{"formula": "MgCo6Ge3Si3", "sg": "P-6m2", "case": "-1.2% biaxial strain in the (0001) plane", "xc": "PET-OMat-S (machine-learned potential)", "volume [Å³/atom]": 12}
{"formula": "diplatinum silicide", "sg": "No. 194", "case": "at 6 gigapascals", "measured": "Pt2Si (I4/mmm) at ambient pressure: volume 15.49 Å³/atom (diffraction)", "xc": "PBEsol", "volume [Å³/atom]": 14}